ZrZn (space group P4/mmm) was studied in DFT (LDA), where its formation energy per atom equals -0.31 eV per atom.
BSiPN4 (space group R3) (+3% biaxial strain in the (10-10) plane) was studied in sX-LDA, where its calculated bandgap equals 5.03 eV.
Within DFT-r2SCAN, orthorhombic Ga3AlAs2Sb2 (space group Pmm2) (-0.8% biaxial strain in the (100) plane) is found to have an elastic strain energy of 1.417 meV atom⁻¹ and a mean in-plane stress σ∥ (positive = tensile) of -1.109 GPa.
Within r2SCAN+rVV10, CaIn2Cl4 (space group C2/m) is found to have a formation energy per atom of -1.75 eV per atom.
tetragonal Sc7InN8 (space group P4/mmm) was studied in PET-OMAD-S (machine-learned potential), where its bulk modulus equals 195 GPa.
Within HISS, orthorhombic In6AlAsSb6 (space group Imm2) is found to have a calculated bandgap of 0.72 eV.
Within DFT (LDA), orthorhombic Ga3NP2 (space group Imm2) is found to have a calculated bandgap of 0.26 eV.
orthorhombic Sr2PdPtAg2Ge4 (space group C222) was studied in MACE-MPA-0 (machine-learned potential), where its cell volume per atom equals 21.1 A^3/atom.
L11 PtCu (space group R-3m) (+4.5% biaxial strain in the (11-20) plane) was studied in optB88-vdW, where its lowest ω_opt(Γ) (< 0 if imaginary) equals 75.65 cm-1.
tetragonal SrAu2Al2 (space group I4/mmm) was studied in DFT-PBEsol, where its cell volume per atom equals 21.0 A^3/atom.
Within DFT-r2SCAN, Sc2RhSn (space group P4/mmm) is found to have a formation energy per atom of -0.82 eV per atom.
Within DFT-HSE06, monoclinic CsRb3Tl2Ag2Te4 (space group Pm) (on the lattice of CsRb3Tl2In2Te4) is found to have a lowest ω_opt(Γ) (< 0 if imaginary) of 14.46 cm-1.
Co4CuAgAl2 (space group Cmmm) was studied in DFT-PBEsol, where its net magnetization equals 0.52 Bohr magnetons per atom.
Within DFT-r2SCAN, trigonal CsKSeS (space group P3m1) is found to have an electron band mass of 0.45 m0.
Within DFT (LDA), monoclinic Mg2HgZnTe3Se (space group Pm) is found to have a bulk modulus of 46 GPa.
Mo (space group Im-3m) (+1.5% uniaxial strain along [001]) was studied in LAK, where its electronic DOS in a window of about ±0.2 eV centered on the Fermi energy equals 0.545 states/eV per atom, its average band velocity magnitude at EF equals 8.072 10⁵ m/s, its polarization-averaged intraband plasma energy equals 7.985 eV, its in-plane Drude plasma frequency equals 8.001 eV, its bare c-axis plasma frequency ωp,c equals 7.952 eV and its orientation-averaged ρλ product equals 7.009 10⁻¹⁶ Ω m². In the lab, Mo (Im-3m) shows a product of resistivity and mean free path of 6.2 10⁻¹⁶ Ω m² (film, 295 K, by Fuchs' model, Fuchs-Sondheimer fit of resistivity against thickness). In the lab, unstrained Mo (Im-3m) shows a plasma energy of 7.46 eV (by Drude fit to optical constants), a plasma energy of 7.5 eV and a plasma energy of 7.2 eV (295 K, Drude fit).